Computed values

ordered CuIn0.5Ga0.5Te2 (space group I-4), (110) biaxial strain, ε = +2.25% by r2SCAN meta-GGA → unit-cell parameter c 12.54 Å, calculated density 5.748 g/cc, average nearest-neighbour interatomic distance 2.637 Å, smallest first-neighbour distance of copper 2.597 Å, maximum distance from Cu to its first-shell neighbors 2.633 Å, out-of-plane strain normal to (110) -1.464 %
Mg4YSc3Ir2 (space group Amm2) by r2SCAN meta-GGA (remark: doubtful: two programs disagree under PBEsol) → unit-cell parameter c 21.32 Å
BiGaF6 (space group R-3), -0.5% biaxial strain in the (11-20) plane by HSE06 hybrid DFT → unit-cell parameter c 14.31 Å, calculated density 5.002 g/cc, average nearest-neighbour interatomic distance 1.941 Å, smallest first-neighbour distance of bismuth 2.264 Å, maximum distance from Bi to its first-shell neighbors 2.266 Å, out-of-plane strain normal to (11-20) -0.144 %
ordered In0.8Ga0.2P (space group I-4), [100] axis strained uniaxially by -1.5% by HSE06 hybrid DFT → unit-cell parameter c 5.849 Å, calculated density 4.654 g/cc, average nearest-neighbour interatomic distance 2.459 Å, smallest first-neighbour distance of gallium 2.378 Å, maximum distance from Ga to its first-shell neighbors 2.382 Å, ⟨ε⊥⟩ 0.486 %
In4GeS3 (space group I4/mmm), [100] axis strained uniaxially by +1% by r2SCAN meta-GGA → unit-cell parameter c 11.18 Å, calculated density 5.867 g/cc, average nearest-neighbour interatomic distance 2.786 Å, smallest first-neighbour distance of germanium 2.772 Å, maximum distance from Ge to its first-shell neighbors 2.838 Å, ⟨ε⊥⟩ -0.282 %
MnOsAl (space group P4/nmm), [100] axis strained uniaxially by +2% by r2SCAN meta-GGA → unit-cell parameter c 9.271 Å, calculated density 11.95 g/cc, average nearest-neighbour interatomic distance 2.501 Å, smallest first-neighbour distance of aluminum 2.497 Å, maximum distance from Al to its first-shell neighbors 2.890 Å, ⟨ε⊥⟩ -0.661 %
rhombohedral graphite (carbon), [11-20] axis strained uniaxially by -2% by r2SCAN+rVV10 → unit-cell parameter c 10.01 Å, calculated density 2.329 g/cc, average nearest-neighbour interatomic distance 1.400 Å, smallest first-neighbour distance of carbon 1.400 Å, maximum distance from C to its first-shell neighbors 1.417 Å, ⟨ε⊥⟩ 0.080 %; vs expt.: unstrained C (lonsdaleite (hexagonal diamond), P63/mmc): density = 3.51 g/cm³ (calculated density); unstrained C (rhombohedral graphite, R-3m): a = 2.456, c = 10.044 Å
TlCdRhCl6 (space group P312), (10-10) biaxial strain, ε = +0.5% by HSE06 hybrid DFT → unit-cell parameter c 7.143 Å, calculated density 3.960 g/cc, average nearest-neighbour interatomic distance 2.478 Å, smallest first-neighbour distance of thallium 3.252 Å, maximum distance from Tl to its first-shell neighbors 3.271 Å, out-of-plane strain normal to (10-10) -0.422 %
MgCdSe2 (space group P-4m2), -0.75% biaxial strain in the (100) plane by r2SCAN meta-GGA → unit-cell parameter c 11.95 Å, calculated density 4.476 g/cc, average nearest-neighbour interatomic distance 2.598 Å, smallest first-neighbour distance of magnesium 2.567 Å, maximum distance from Mg to its first-shell neighbors 2.580 Å, out-of-plane strain normal to (100) 0.733 %
SrAg6F8 (space group R-3), +3% uniaxial strain along [1-100] by DFT (PBEsol) → unit-cell parameter c 9.313 Å, calculated density 6.420 g/cc, average nearest-neighbour interatomic distance 2.247 Å, smallest first-neighbour distance of fluorine 2.222 Å, maximum distance from F to its first-shell neighbors 2.836 Å, ⟨ε⊥⟩ -1.381 %
Cs2RbMg3H9 (space group R-3m), [11-20] axis strained uniaxially by -3% by HSE06 hybrid DFT → unit-cell parameter c 22.25 Å, calculated density 3.025 g/cc, average nearest-neighbour interatomic distance 2.197 Å, smallest first-neighbour distance of rubidium 2.984 Å, maximum distance from Rb to its first-shell neighbors 3.191 Å, ⟨ε⊥⟩ 0.536 %
CsRbAuF6 (space group Cm), +2% biaxial strain in the (010) plane by r2SCAN meta-GGA (remark: doubtful: two programs disagree under PBEsol) → unit-cell parameter c 5.015 Å, smallest first-neighbour distance of rubidium 2.964 Å, maximum distance from Rb to its first-shell neighbors 3.207 Å
CdBr3 (space group C2) by DFT (PBEsol) (remark: doubtful) → unit-cell parameter c 8.951 Å
ordered Ga0.5Al0.5P (space group P-4m2), [100] axis strained uniaxially by +1.5% by DFT (PBEsol) → unit-cell parameter c 5.412 Å, calculated density 3.222 g/cc, average nearest-neighbour interatomic distance 2.363 Å, smallest first-neighbour distance of aluminum 2.364 Å, maximum distance from Al to its first-shell neighbors 2.374 Å, ⟨ε⊥⟩ -0.374 %
Nb2FePtSn2 (space group I-42d), (100) biaxial strain, ε = +1.5% by HSE06 hybrid DFT → unit-cell parameter c 12.24 Å, calculated density 9.859 g/cc, average nearest-neighbour interatomic distance 2.603 Å, smallest first-neighbour distance of tin 2.607 Å, maximum distance from Sn to its first-shell neighbors 3.279 Å, out-of-plane strain normal to (100) -1.197 %
ordered CdSn0.5Si0.5P2 (space group I-4), (110) biaxial strain, ε = -1.2% by r2SCAN meta-GGA → unit-cell parameter c 10.92 Å, calculated density 4.477 g/cc, average nearest-neighbour interatomic distance 2.356 Å, smallest first-neighbour distance of tin 2.503 Å, maximum distance from Sn to its first-shell neighbors 2.512 Å, out-of-plane strain normal to (110) 0.920 %
delafossite ScCuO2 (space group R-3m), -2.4% uniaxial strain along [1-100] by r2SCAN meta-GGA → unit-cell parameter c 17.12 Å, calculated density 4.651 g/cc, average nearest-neighbour interatomic distance 1.891 Å, smallest first-neighbour distance of oxygen 1.823 Å, maximum distance from O to its first-shell neighbors 1.823 Å, ⟨ε⊥⟩ 0.544 %; vs expt.: unstrained ScCuO2 (delafossite, R-3m): a = 3.22, c = 17.099 Å
Ag2TeI4 (space group I4/m), (100) biaxial strain, ε = +0.8% by HSE06 hybrid DFT → unit-cell parameter c 7.931 Å, calculated density 5.001 g/cc, average nearest-neighbour interatomic distance 2.897 Å, smallest first-neighbour distance of silver 2.884 Å, maximum distance from Ag to its first-shell neighbors 2.884 Å, out-of-plane strain normal to (100) -0.100 %
Ga2MoWO8F2 (space group P-4m2), +0.8% uniaxial strain along [100] by HSE06 hybrid DFT → unit-cell parameter c 4.020 Å, calculated density 5.241 g/cc, average nearest-neighbour interatomic distance 1.807 Å, smallest first-neighbour distance of fluorine 1.936 Å, maximum distance from F to its first-shell neighbors 2.085 Å, ⟨ε⊥⟩ -0.245 %
B5PAsSb3 (space group R3m), (10-10) biaxial strain, ε = -1.5% by HSE06 hybrid DFT → unit-cell parameter c 42.79 Å, calculated density 5.684 g/cc, average nearest-neighbour interatomic distance 2.086 Å, smallest first-neighbour distance of boron 1.918 Å, maximum distance from B to its first-shell neighbors 2.248 Å, out-of-plane strain normal to (10-10) 0.538 %
AuSbS (space group Pmn21) by DFT (PBEsol) (remark: doubtful) → unit-cell parameter c 7.508 Å
Fe2CoGe (space group P4/mmm), (100) biaxial strain, ε = -1% by r2SCAN meta-GGA → unit-cell parameter c 3.720 Å, calculated density 8.321 g/cc, average nearest-neighbour interatomic distance 2.555 Å, smallest first-neighbour distance of iron 2.555 Å, maximum distance from Fe to its first-shell neighbors 2.606 Å, out-of-plane strain normal to (100) 1.154 %
NbS (space group P-6m2), +1% biaxial strain in the (10-10) plane by r2SCAN meta-GGA → unit-cell parameter c 3.347 Å, calculated density 6.559 g/cc, average nearest-neighbour interatomic distance 2.532 Å, smallest first-neighbour distance of sulfur 2.532 Å, maximum distance from S to its first-shell neighbors 2.541 Å, out-of-plane strain normal to (10-10) -0.787 %; vs expt.: unstrained NbS (WC type, P-6m2): a = 3.32, c = 3.23 Å (S-poor, in equilibrium with Nb, X-ray powder diffraction)
MgCN2 (magnesium carbodiimide) (space group R-3m), (11-20) biaxial strain, ε = +1% by r2SCAN meta-GGA → unit-cell parameter c 14.27 Å, calculated density 2.439 g/cc, average nearest-neighbour interatomic distance 1.471 Å, smallest first-neighbour distance of magnesium 2.200 Å, maximum distance from Mg to its first-shell neighbors 2.220 Å, out-of-plane strain normal to (11-20) -0.652 %; vs expt.: unstrained MgCN2 (R-3m): a = 3.273, c = 14.128 Å (powder X-ray diffraction)